Computed values

crystal	space group	method	volume [Å³ per atom]	experiment
NaSrAlH2F4	P3	r²SCAN+rVV10	11.6	-
NiSe	Cmcm	DFT-LDA	15.3	NiSe (P63/mmc): volume 15.51 Å³/atom (diffraction)
Ir₂SnSb	Pmmn	r2SCAN meta-GGA	19.4	-
Ca₃Ga₂Sn₃O₁₂	I4₁/acd	r2SCAN meta-GGA	12.8	-
Ti₃SnO₈	Cmmm	r²SCAN+U	10.9	-
InRhS₃	R3m	optB88-vdW	21.3	-
YHf₂O₅Cl	P2₁/c	r²SCAN+rVV10	13.4	-
Ca₉W₂O₉	P4/nmm	r2SCAN meta-GGA	14.0	-
CsSc2S3	P-3m1	DFT-LDA	21.2	-
Ni₁₆TlGe₁₅	Pm	r2SCAN meta-GGA	13.6	-
WO₂F₂	R3c	r²SCAN+rVV10	13.7	-
Ga5V4O16(PO4)·H2O	P1	r2SCAN meta-GGA	17.0	-
CaInPTe	P63mc	r²SCAN+rVV10	28.4	-
Pd₃Au₇	P-6	r2SCAN meta-GGA	16.7	-
Hf₆PdZn	Pm-3	r²SCAN+rVV10	19.6	-
CsSc₁₂Si₂Te₁₂	P2/m	r²SCAN+rVV10	28.2	-